Computed values

Crystal, Space group, Theory, Result, observed
Ti5C4H, P3m1, r²SCAN, "λ × mean-squared phonon energy from r2SCAN (SOC correction included, if any) 1028 meV²; Allen–Dynes logarithmic average frequency 45.2 meV", -
fluorite-type CuAl2, -, GGA-PBEsol, B0 106 GPa, "CuAl2 (I4/mcm): bulk modulus = 113.4 GPa (4.2 K, ultrasonic pulse-echo)"